Simulation summary

## Mo$_2$SeTe$_3$ (space group No. 156), P3m1 configuration, 20% heteroatomic pairs
rev-vdW-DF2 results
cell volume per atom: 24.3 Å^3/atom

## Hf$_2$N (space group No. 136)
PBEsol results
lattice parameter a: 5.289 angstrom
c: 3.221 angstrom
calculated density: 13.68 g/cm³
average nearest-neighbour interatomic distance: 2.210 angstrom
shortest Hf nearest-neighbour distance: 2.210 angstrom
first-shell Hf bond distance (max.): 2.221 angstrom

## KNbSe$_3$ (space group No. 160)
HSE06@PBE results
calculated direct gap E$_g$,dir: 1.651 eV

## AlC$_2$MgTi$_6$ (space group No. 123)
r²SCAN results
density of electronic states g(E) within roughly 0.2 eV on either side of the Fermi level: 0.546 states/eV per atom

## AsBrMg$_2$ (space group No. 160), at p = 4 GPa
vdW-DF-cx results
lowest optical phonon frequency at Γ (imaginary shown as negative): 58.97 cm^-1

## GaN, +3% biaxial strain parallel to (0001)
PBE results
lattice parameter a: 3.315 angstrom
c: 5.176 angstrom
calculated density: 5.643 g/cm³
average nearest-neighbour interatomic distance: 1.982 angstrom
shortest N nearest-neighbour distance: 1.982 angstrom
first-shell N bond distance (max.): 2.008 angstrom
measured: unstrained GaN (P63mc): a = 3.19, c = 5.189 Å; unstrained GaN (wurtzite, P63mc): density = 6.1 g/cm³ (300 K)

## Ge$_2$N$_4$Si (space group No. 9)
PET-OMat-S (machine-learned potential) results
formation enthalpy: -0.38 eV atom⁻¹

## AsCo$_2$S$_2$Sb (space group No. 4), +0.8% biaxial strain parallel to (001)
PBE results
remark: doubtful
effective mass of electrons: 3.03 mₑ

## Ge$_3$N$_{16}$Si$_6$Sn$_3$ (space group No. 1), -0.75% biaxial strain parallel to (010)
r²SCAN results
calculated direct gap E$_g$,dir: 3.227 eV

## BrCl$_3$Cs$_2$Rb$_2$ (space group No. 99), -0.8% biaxial strain parallel to (100)
PBE results
c: 8.262 angstrom
calculated density: 3.634 g/cm³
average nearest-neighbour interatomic distance: 3.538 angstrom
shortest Cl nearest-neighbour distance: 3.499 angstrom
first-shell Cl bond distance (max.): 4.297 angstrom
strain perpendicular to the (100) plane: 0.680 %

## AuBr$_2$K (space group No. 164)
PBE results
lowest optical phonon frequency at Γ (imaginary shown as negative): 12.25 cm^-1

## Al$_3$InN$_4$ (space group No. 156), -1% biaxial strain parallel to (0001)
PBEsol results
lowest optical phonon frequency at Γ (imaginary shown as negative): 93.24 cm^-1
orientationally averaged electronic relative permittivity ε$_r$,∞: 5.366

## Ge$_2$PdZr (space group No. 26)
PBE results
remark: doubtful: it includes the strain energy of another functional's geometry
formation enthalpy: -0.40 eV atom⁻¹

## GaGe$_2$InTe$_5$ (space group No. 156), at p = 3 GPa
rVV10 results
Fermi-level density of states: 0.383 states/eV per atom

## HfVS4 (space group Pc)
PBEsol results
calculated density: 5.497 g/cm³
average nearest-neighbour interatomic distance: 2.326 angstrom
lattice parameter a: 6.023 angstrom
lattice constant b: 5.652 angstrom
c: 6.429 angstrom
conventional unit cell angle β: 99.16 deg

## MoNbReS$_8$W (space group No. 25), -1% biaxial strain parallel to (010)
LDA results
cell volume per atom: 16.5 Å^3/atom

## BCuF$_4$ (space group No. 63)
PBE results
effective mass of electrons: 0.78 mₑ

## AuGe$_7$PtSn (space group No. 1)
RPBE+SOC results
remark: doubtful
density of electronic states g(E) within roughly 0.2 eV on either side of the Fermi level: 0.333 states/eV per atom

## CuS$_2$Sb (space group No. 160)
LDA results
cell volume per atom: 21.0 Å^3/atom
measured: CuS2Sb (Pnma): volume = 20.70 Å³/atom (diffraction)

## CoKO$_2$ (space group No. 82), +1.5% biaxial strain parallel to (001)
PBE results
calculated energy gap: 0.00 eV

## HfZrGe2S8 (space group P422)
PET-MAD-S 1.6 (machine-learned potential) results
formation enthalpy: -0.94 eV atom⁻¹

## InB7N8 (space group Amm2), at 4 GPa
LDA results
cell volume per atom: 8.9 Å^3/atom

## Al$_2$MgO$_4$ spinel, -0.5% biaxial strain parallel to (001)
PET-OMat-S (machine-learned potential) results
E(ε) − E(0): 0.408 meV atom⁻¹
mean biaxial stress (tension positive): -1.344 GPa

## AlMg (space group No. 166), -2% uniaxial deformation along [1$\bar{1}$00]
PBEsol results
density of electronic states g(E) within roughly 0.2 eV on either side of the Fermi level: 0.424 states/eV per atom
Fermi-surface average of v$_F$: 11.44 10⁵ m/s
E(ε) − E(0): 1.765 meV atom⁻¹
σ (uniaxial, tension positive): -1.631 GPa